Computed values

orthorhombic C2H3As [Cmc2_1] by HSE06+D3 → calculated Eg^dir 4.064 eV, directional harmonic mean hole mass ⟨1/mh*⟩⁻¹ 1.925 m₀
tetragonal calcium titanium trioxide, -4.5% biaxial strain in the (001) plane by PBEsol+U → calculated energy band gap 2.84 eV [measured: unstrained CaTiO3 (Pnma): band gap 3.51 eV (powder, 295 K, UV-vis)]